DFT results

[DFT-LDA] TiFe2Al [Fm-3m]: total magnetic moment per atom = 0.22 μB per atom [observed: TiFe2Al (phase not stated): saturation moment per atom 0.0275 μB (4.2 K)]
[DFT (PBEsol)] CdMn2TiO6 [R3]: total magnetic moment per atom = 0.80 μB per atom
[AM05] Cr3Al [Pm-3n], at the lattice parameters of Cr3Si: total magnetic moment per atom = 0.00 μB per atom
[PBEsol+SOC] Fe3Ge [Pm-3n]: total magnetic moment per atom = 1.78 μB per atom [observed: Fe3Ge (P63/mmc): net moment 1.64 μB/atom (give or take 0.09, at 5 K, by vibrating-sample magnetometry, on a polycrystal)]
[mBJ] SrRuTeO6 [P312], [0001] axis strained uniaxially by -1.6%: total magnetic moment per atom = 0.22 μB per atom
[HSE06 hybrid DFT] CoPt2Cu3 [Cmcm]: total magnetic moment per atom = 0.39 μB per atom
[r2SCAN meta-GGA] CoPt8 [I4/mmm], at 10 GPa (remark: doubtful: two programs disagree under PBEsol): total magnetic moment per atom = 0.44 μB per atom
[HSE06 hybrid DFT] CrNi2PtN [P4/mmm]: total magnetic moment per atom = 0.98 μB per atom
[DFT-LDA] W2CrFe [Fm-3m]: total magnetic moment per atom = 0.39 μB per atom
[HISS] Heusler ScCo2Sn: total magnetic moment per atom = 0.81 μB per atom [observed: saturation moment per atom 0.255 μB (at 4.2 or 5 K)]
[DFT (PBEsol)] HfTi2Li3 [P4/mmm]: total magnetic moment per atom = 0.14 μB per atom
[r²SCAN+SOC] TaPd2Ni [P4/mmm]: total magnetic moment per atom = 0.18 μB per atom
[DFT (PBEsol)] NaTlFe2Te4 [C2]: total magnetic moment per atom = 0.00 μB per atom
[DFT (PBEsol)] Ru6GeSi2 [P-62m], on the lattice of Pd6GeSi2: total magnetic moment per atom = 0.16 μB per atom
[SCAN] MnGa [P213], at 5 GPa: total magnetic moment per atom = 1.57 μB per atom
[WC] MnGa4 [Im-3m]: total magnetic moment per atom = 0.00 μB per atom